Within r2SCAN+rVV10, cubic IrMnTaTl (space group #216) is found to have an atomic volume of 15.7 Å^3/atom. Experiment gives unstrained CdS (F-43m) a volume of 24.81 Å³/atom (diffraction). Within Stillinger-Weber (force field), CdS (space group P42/mnm) (-3.6% uniaxial strain along [110]) is found to have an atomic volume of 26.8 Å^3/atom. Within r2SCAN, tetragonal Sr4Zn (space group #139) is found to have an atomic volume of 44.7 Å^3/atom. Within r2SCAN+rVV10, rhombohedral AuCu2Ni (space group #160) is found to have an atomic volume of 12.9 Å^3/atom. Y2MnV3Al4C2 (space group Fmmm) was studied in MACE-MPA-0 (machine-learned potential) (remark: not the ground state), where its atomic volume equals 15.5 Å^3/atom. When O2Zr (P42/nmc) at ambient pressure is measured, the volume is 11.16 Å³/atom (diffraction). tetragonal O2Zr (space group #137) (external pressure of 20 GPa) was studied in SCAN+rVV10, where its atomic volume equals 10.3 Å^3/atom. tetragonal GeMoO8Y2 (space group #82) was studied in r2SCAN+D3(BJ), where its atomic volume equals 11.8 Å^3/atom. In experiments on Si2Ti (Fddd), the volume is 14.14 Å³/atom (diffraction). C49 Si2Ti (space group #63) was studied in r2SCAN, where its atomic volume equals 14.2 Å^3/atom. orthorhombic AsMo (space group #63) was studied in revTPSS, where its atomic volume equals 16.2 Å^3/atom. In2Ga2PAs3 (space group P3m1) (+2.4% uniaxial strain along [0001]) was studied in PET-OMAD-S (machine-learned potential), where its atomic volume equals 25.1 Å^3/atom. Ru4NiPt3P4 (space group P-43m) was studied in r2SCAN+rVV10, where its atomic volume equals 14.0 Å^3/atom. Within HSE12s, Cr4PtGaS8 (space group F-43m) is found to have an atomic volume of 17.9 Å^3/atom.